DFT results

Within DFT (LDA), Pm$_2$Si$_2$Y (P4/mbm, no. 127) (compare: mixture) (remark: 4f levels left out) is found to have a LDA equilibrium volume of 23.60 Å³ per atom and a LDA formation energy of -0.740 eV per atom. zincblende AsIn (compare: elements) was studied in DFT (LDA), where its LDA equilibrium volume equals 27.35 Å³ per atom and its LDA formation energy equals -0.205 eV per atom. Experimentally, it has a volume of 27.79 Å³/atom (diffraction) and a formation enthalpy of -58.6 kJ/mol (298 K).